| crystal | symmetry | system | experiment | functional | volume [Å³ per atom] |
|---|---|---|---|---|---|
| Ca2NiSi2 | C2/m, no. 12 | - | - | DFT (PBE) | 20.2 |
| Hg3S4Tl2 | C2, no. 5 | - | Hg3S4Tl2 (C2/c): volume 25.07 Å³/atom (293 K, diffraction) | r2SCAN+rVV10 | 26.8 |
| ErS2 | I4/mmm | - | - | r2SCAN meta-GGA | 19.2 |
| GeRhTi | F-43m, no. 216 | - | - | r2SCAN meta-GGA | 17.0 |
| RhAuBi4 | Cm | - | - | r2SCAN meta-GGA | 26.2 |
| Cl6K2Mn | Fm-3m, no. 225 | - | volume 24.92 Å³/atom (diffraction) | r2SCAN+U+rVV10 | 24.4 |
| Pt5TlSi | P4/mmm | - | - | r2SCAN meta-GGA | 16.2 |
| B2FeTiW | Cmmm, no. 65 | - | - | r2SCAN meta-GGA | 10.4 |
| Co3Y | R-3m, no. 166 | - | volume 14.77 Å³/atom (diffraction) | r2SCAN meta-GGA | 14.7 |
| CuO6Ta2 | P42/mnm, no. 136 | - | - | r2SCAN meta-GGA | 11.4 |
| CCoNb | Pnma, no. 62 | - | - | r2SCAN meta-GGA | 10.2 |
| Cs2F6KPb | Fm-3m, no. 225 | - | - | r2SCAN meta-GGA | 21.6 |
| BaHfO8V2 | C2/m, no. 12 | - | - | r2SCAN meta-GGA | 16.3 |
| ClCr2S2 | Pnma, no. 62 | - | - | r2SCAN meta-GGA | 19.5 |
| O3PRb | R3m, no. 160 | - | O3PRb (P21/c): volume 16.50 Å³/atom (diffraction) | HSE06 hybrid DFT | 20.7 |
| BaFe2O2S2 | C2/m | - | - | r2SCAN meta-GGA | 20.9 |
| C2Li2O6Zn | R-3, no. 148 | - | - | r2SCAN meta-GGA | 9.1 |
| AcBrTe | P4/nmm, no. 129 | - | - | r2SCAN+D4 | 32.9 |
| AgF2OTl | Pnma, no. 62 | - | - | r2SCAN meta-GGA | 14.9 |
| CdAl2SeS3 | P21 | - | - | r2SCAN meta-GGA | 23.6 |
| BeBiNi2 | P4/nmm, no. 129 | - | - | r2SCAN+rVV10 | 14.9 |
| La3Rh2Te2 | R-3m, no. 166 | - | - | DFT (PBE) | 29.4 |
| NbWCl6 | C2 | - | - | r2SCAN+U+rVV10 | 23.2 |
| YTaN2 | P63/mmc | - | - | r2SCAN meta-GGA | 12.1 |
| C2I13Cl5 | P1 | - | - | r2SCAN+D4 | 40.4 |
| LiMgAlF6 | R3 | - | - | r2SCAN meta-GGA | 10.4 |
| CuF4Mn | P2/c, no. 13 | - | - | r2SCAN+U | 13.3 |
| NaFeO3 | Pm-3m | - | - | r2SCAN+U | 10.4 |
| MnO3Te | Cc, no. 9 | - | - | r2SCAN+U | 15.6 |
| Li2BaZnAs2 | C2/m | no spin | - | DFT (PBE) | 21.8 |
| Hf4N5U | R-3m, no. 166 | - | - | r2SCAN meta-GGA | 12.2 |
| CeRhAs | P63mc | - | CeRhAs (Pnma): volume 19.92 Å³/atom (diffraction) | r2SCAN meta-GGA | 20.1 |